Computed values

DFT (LDA) predicts that MgHgS2 [R3m] (remark: doubtful: it includes the strain energy of another functional's geometry) has a formation energy from the elements of -0.73 eV atom⁻¹. RPBE gives FeGe2 [Fmmm] (at 20 GPa) a net magnetization of 0.00 Bohr magnetons per atom. DFT-PBE predicts that HfBaS3 [P3m1] has a formation energy from the elements of -1.62 eV atom⁻¹. SevenNet-l3i5 (machine-learned potential) predicts that Li11Co2 [I-43m] (remark: not the ground state) has a lowest zone-centre optic mode frequency (negative when imaginary) of 88.79 1/cm. SevenNet-l3i5+D3(BJ) (machine-learned potential) gives SnAl2SrO6 [R32] a formation energy from the elements of -2.55 eV atom⁻¹. Experimentally, unstrained C (diamond, Fd-3m) has a smallest direct gap of 7.4 eV (300 K). vdW-DF-cx gives C [Fd-3m] (-2% uniaxial deformation along [001]) a calculated minimum direct energy gap of 5.245 eV. PET-OMat-S (machine-learned potential) gives NaInB2C2 [P-3m1] a formation energy from the elements of 0.18 eV atom⁻¹. vdW-DF-cx gives Mo2S3Se [P3m1] (-3% uniaxial strain along [0001]) an orientationally averaged effective hole mass (harmonic average) of 0.675 m_e, an elastic strain energy of 3.478 meV/atom and an axial stress under uniaxial loading (tensile positive) of -2.264 GPa. r2SCAN+D3(BJ) predicts that ZnSn2CuO4 [P4mm] (pressure: 1 GPa) has a volumetric change of -2.288 %. DFT (LDA) gives PdPt7GeSi7 [Pm] (+1.5% uniaxial deformation along [001]) an electronic DOS in a window of about ±0.4 eV centered on the Fermi energy of 0.287 states/eV per atom. DFT-PBE predicts that TiHfPb2O6 [P4mm] (initial symmetry P4mm) has a lowest zone-centre optic mode frequency (negative when imaginary) of 42.68 1/cm and a ⟨ε∞⟩ of 6.268. DFT-PBEsol gives NiCoSi [P3m1] a volume of 10.4 A^3/atom. In experiments on In0.5Ga0.5N (alloy, wurtzite, P63mc), the band gap is 1.75 eV (film, 295 K, optical absorption). DFT-PBE gives GaInN2 [Cm] a calculated minimum direct energy gap of 0.537 eV. DFT (LDA) gives HfZr3S8 [P-4m2] (remark: doubtful) an orientationally averaged effective hole mass (harmonic average) of 0.328 m_e. AM05 gives NbC [Fm-3m] (on the lattice of VC) an electronic DOS in a window of about ±0.2 eV centered on the Fermi energy of 0.291 states/eV per atom and a mean Fermi speed of 9.512 10⁵ m/s. LDA+U gives FeNa2O3 [Cmc21] (+1% (001) biaxial strain) (remark: doubtful) an orientationally averaged effective hole mass (harmonic average) of 2.199 m_e. DFT (r2SCAN) predicts that Mo3WN4 [P63mc] has a unit cell dimension a of 5.727 Å, a c of 5.666 Å, a crystallographic density Dx of 10.89 g cm⁻³, an average nearest-neighbor distance of 2.141 Å, a min. Mo–1NN distance of 2.168 Å and a longest Mo bond length in the first coordination shell of 2.216 Å. PBE+U predicts that Mn2Na6O7 [Pc] has a net magnetization of 0.40 Bohr magnetons per atom. DFT-PBEsol gives AlCu7 [R-3m] ((11-20) biaxial strain, ε∥ = -2.4%, ε⊥ = 0) an average nearest-neighbor distance of 2.466 Å, a min. Cu–1NN distance of 2.456 Å and a longest Cu bond length in the first coordination shell of 2.581 Å. Experiment gives CdSe (P63mc) a bulk modulus of 53 GPa. MACE-MPA-0 (machine-learned potential) predicts that zinc-blende CdSe [F-43m] has an incompressibility of 39 GPa. DFT (r2SCAN) predicts that PdCoSi4 [R-3m] has a crystallographic density Dx of 5.465 g cm⁻³, an average nearest-neighbor distance of 2.325 Å, a unit cell dimension a of 3.841 Å, a c of 39.61 Å and an average distance from the Pd site to its 8 nearest neighbors of 2.478 Å. DFT-PBEsol gives Sr4As3 [I-43d] (remark: doubtful) an electronic DOS in a window of about ±0.4 eV centered on the Fermi energy of 0.597 states/eV per atom. SevenNet-0 (machine-learned potential) predicts that BeHgZn2Te4 [C2] (+0.8% biaxial strain in the (001) plane) has an elastic strain energy of 0.788 meV/atom and an average of the two in-plane principal stresses (tension taken as positive) of 0.542 GPa. SevenNet-0 (machine-learned potential) gives Si3Sb4 [Fd-3m] a formation energy from the elements of 0.34 eV atom⁻¹.